Simulation summary

PBE+U gives NaCu2CrF7 (C2/c) a largest local magnetic moment (spin contribution) of 2.950 Bohr magnetons.
GGA-PBEsol gives lanthanum copper oxyselenide (P4/nmm) (ε_biax = -2.4% in the (001) plane) (remark: without LO-TO splitting) a maximum zone-center phonon frequency (no LO-TO splitting) of 466 1/cm.
MACE-MPA-0 (machine-learned potential) predicts that Ga2Al2N3As (R3m) has a ΔEf of -0.69 eV per atom.
GGA-PBE predicts that Be2Cd2SeTe3 (C2) has a CBM effective mass of 0.16 m_0.
GGA-PBE gives Y3ScAu4 (Im-3m) a cell volume per atom of 22.6 A^3/atom.
PBE+D2 gives ScTiCu2 (P4/mmm) (ε_biax = -3.6% in the (001) plane) (remark: doubtful) a mean biaxial stress (tension positive) of -5.622 GPa.
PET-OMAD-S (machine-learned potential) gives W3Al5 (P4/mmm) a ΔEf of 0.03 eV per atom.
GGA-PBE gives PdMg2 (Fm-3m) (remark: without LO-TO splitting) a maximum zone-center phonon frequency (no LO-TO splitting) of 249 1/cm.
GW (G0W0@PBE) predicts that half-Heusler TaRuSb has a calculated band gap of 0.78 eV.
GGA-PBE predicts that Na2TaNbS6 (Fm-3m) (remark: without LO-TO splitting) has a maximum zone-center phonon frequency (no LO-TO splitting) of 485 1/cm.
GGA-PBE predicts that Si3Ge3P8 (Pm) has a volumetric mass density of 2.960 g/cm^3, a mean nearest-neighbour distance of 2.280 angstrom, a lattice parameter a of 9.787 angstrom, a b lattice parameter of 3.660 angstrom, a c lattice constant of 9.826 angstrom and a β (conventional cell) of 118.8 degrees.
GGA-PBE gives vacancy-ordered double perovskite cesium tellurium chloride (-2.4% strain applied along the [110] axis) a strain-induced change in total energy of 1.415 meV/atom and an applied uniaxial stress (σ > 0 for tension) of -0.352 GPa.
HSE gives NaVO2 (C2/m) a net magnetization of 0.50 Bohr magnetons per atom.
GGA-PBE predicts that Au4NiAgSn6 (P3m1) (remark: doubtful: it includes the strain energy of another functional's geometry) has a ΔEf of -0.10 eV per atom.
LDA (VWN)+U gives VSnS4 (P3m1) (NSP calculation) (remark: doubtful: it includes the strain energy of another functional's geometry) an energy difference E − EFM (reference initialized as FM) of 351.0 meV per V atom.
GGA-PBE predicts that Sn2GeSiO8 (C2) (ε_biax = -0.5% in the (001) plane) has a calculated direct band gap of 2.671 eV.
HSE06@PBE gives PbSiC2 (R3m) a calculated band gap of 1.25 eV.
revPBE+D3(BJ) gives Si3CO8 (Cmmm) a CBM effective mass of 0.53 m_0.
GGA-PBE gives Sc2FeAlO6 (P4/mmm) (pressure: 12 GPa) an average DOS within approximately ±0.2 eV of the Fermi level of 0.299 states/eV per atom, a degree of spin polarisation around EF of -77.71 % and a largest local magnetic moment (spin contribution) of 1.074 Bohr magnetons.
LDA predicts that NiAs-type titanium monosulfide (+0.5% strain applied along the [0001] axis) has a cell volume per atom of 14.0 A^3/atom. In the lab, unstrained TiS (P63/mmc) shows a volume of 15.18 Å³/atom (diffraction).
r²SCAN gives RuCoNi2Al4 (R-3m) (ε_biax = +1.6% in the (0001) plane) an average DOS within approximately ±0.2 eV of the Fermi level of 0.234 states/eV per atom, a degree of spin polarisation around EF of 26.31 % and a largest local magnetic moment (spin contribution) of 1.274 Bohr magnetons.
GGA-PBEsol predicts that SnGe2Se3 (P-3m1) (ε_biax = +3% in the (0001) plane) has a strain-induced change in total energy of 12.35 meV/atom and a mean biaxial stress (tension positive) of 2.777 GPa.
r²SCAN gives SnSiP2 (P3m1) a lowest zone-center optical phonon frequency (negative if imaginary) of 75.13 1/cm.
PBE+D3(BJ) gives PrBiS2Cl2 (P4mm) a largest local magnetic moment (spin contribution) of 1.902 Bohr magnetons.
GGA-PBE predicts that TiNbO4 (P-4m2) (at 7.5 GPa) has a net magnetization of 0.16 Bohr magnetons per atom.
LDA predicts that rock-salt ScN (Fm-3m) has a bulk modulus of 221 GPa. When ScN (Fm-3m) is measured, the bulk modulus is 221 GPa (powder, synchrotron XRD in a diamond anvil cell to 53.9 GPa).
GW (G0W0@PBE) predicts that KNaGeF6 (F-43m) (ε_biax = -1.5% in the (001) plane) has a calculated direct band gap of 10.44 eV.
PBE+U gives Ge3SnTi2O9 (P4/mmm) a cell volume per atom of 12.5 A^3/atom.
LDA gives FeCoNi (Imm2) (under biaxial strain of +3% in the (001) plane, other dimensions fixed) an average DOS within approximately ±0.2 eV of the Fermi level of 1.293 states/eV per atom, an average band velocity magnitude at EF of 2.299 10⁵ m/s, a degree of spin polarisation around EF of -73.42 % and a largest local magnetic moment (spin contribution) of 2.606 Bohr magnetons.
mBJ gives KAuSeO6 (P312) (at 12 GPa) a hole conductivity effective mass (directional harmonic mean) of 2.947 m_0.
r²SCAN predicts that Ta3NbRu4 (Pmmm) (pressure: 6 GPa) has a cell volume per atom of 15.5 A^3/atom.
GGA-PBEsol predicts that NbVC2 (R-3m) has a cell volume per atom of 9.9 A^3/atom.